With optB88-vdW, we obtain for Ag2Cd(001) surface (Immm) (t_film = 4.5 Å) a workfunction of 4.46 eV.
With HSE06@PBE, we obtain for In2AlPAs2(010) surface (Cm) (t_film = 8.4 Å) an IP of 5.57 eV.
Calculations on the (110) surface of VPtSi (F-43m) (10.3 Å film) with PBE (remark: doubtful) yield a theoretical VBM–CBM gap of 0.00 eV.
Calculations on CdSnP2 (R3m) with r²SCAN yield a DOS within ~0.4 eV of EF of 0.125 states/eV per atom.
With optB86b-vdW, we obtain for TaMoS4 (P-6m2) a DOS within ~0.4 eV of EF of 0.332 states/eV per atom.
With PBE+D3(BJ), we obtain for Cu2WS2Se2 (Fmm2) a lowest zone-center optical phonon frequency (negative if imaginary) of 73.48 1/cm.
Calculations on ordered Sn0.5Ge0.5O2(001) surface (P-421m) (t_film = 18.3 Å) with RPBE+D3 yield a theoretical VBM–CBM gap of 0.25 eV.
Calculations on ordered In0.5Al0.5N (P3m1) with PET-OMat-S (machine-learned potential) yield an enthalpy of formation of -0.59 eV per atom.
Calculations on wurtzite SiGe (P63mc) with HSE06 (remark: doubtful: it includes the strain energy of another functional's geometry) yield a ΔH_mix from the P63/mmc end members Si and Ge of 21.77 meV/atom.
Calculations on the (110) surface of TiSiO4 (I41md) (8.8 Å film) with RPBE yield an IP of 7.63 eV.
Calculations on a neutral oxygen monovacancy (V_O) (site 6 of 6) in ordered In0.5Ga1.5O3 (Cm) (pure-element reservoirs, 30-atom supercell) with PBEsol yield an energy of formation of 4.43 eV.
Calculations on the (010) face of lanthanum yttrium oxide (LaYO3) (P21/m) (t_film = 5.7 Å) with PBE yield a conduction band minimum below the vacuum level of 1.37 eV.
With LDA, we obtain for a neutral titanium monovacancy (V_Ti) in Ti2CN (R-3m) (28-atom supercell) a DOS within ~0.4 eV of EF of 0.222 states/eV per atom.
With MS2, we obtain for a sheet of Al4TeSeO2 (remark: doubtful) a conduction band minimum below the vacuum level of 4.05 eV.
Calculations on ordered Ga0.375Al0.625N (Cm) with r²SCAN yield a theoretical largest gap near EF of 3.836 eV and a theoretical ε(lowest unoccupied) − ε(highest occupied) of 3.836 eV.
With MS2, we obtain for alpha-tin(II) sulfide(110) surface (Pnma) (t_film = 5.7 Å) a conduction band minimum below the vacuum level of 4.48 eV. Experimentally, SnS (Pnma) has an electron affinity of 3.65 eV (single crystal, 300 K, XPS and IPES).
With revPBE, we obtain for chalcopyrite copper indium sulfide an average volume per atom of 22.9 Å^3/atom. In the lab, it shows a volume of 21.22 Å³/atom (diffraction).
Calculations on CoNiB (Fmmm) with MACE-MPA-0 (machine-learned potential) yield a lowest zone-center optical phonon frequency (negative if imaginary) of 124.5 1/cm.
With HSE06@PBE, we obtain for KLiTa2O6 (R3) a theoretical VBM–CBM gap of 4.76 eV.
Calculations on a neutral H interstitial in TiVI6 (P-31m) (24-atom cell, from the pure elements) with MACE-MPA-0 (machine-learned potential) (remark: doubtful: it includes the strain energy of another functional's geometry) yield an energy of formation of 0.99 eV.
With LDA, we obtain for the (11-20) surface of Si3C (R3m) (9.9 Å film) (remark: doubtful: it includes the strain energy of another functional's geometry) a γ_surf of 1.08 J/m^2.
Calculations on IrCuAl2 (P4/mmm) with WC yield a DOS within ~0.2 eV of EF of 0.267 states/eV per atom and an average vF of 7.210 10⁵ m/s.
Calculations on zinc-blende mercuric telluride with PBE (remark: doubtful) yield a vL (polycrystal) of 2.561 km/s, a polycrystalline transverse sound velocity of 1.194 km/s and an elastic Debye temperature θD of 119.7 K. When HgTe (F-43m) is measured, the longitudinal speed of sound is 2.76 km/s (298 K) and the Debye temperature is 142 K (zinc blende, from elastic constants).
Calculations on orthorhombic strontium stannate (Pnma) with HSE06@PBE yield a theoretical VBM–CBM gap of 3.13 eV. In the lab, it shows an optical gap of 3.88 eV (orthorhombic, powder, UV-Vis reflectance).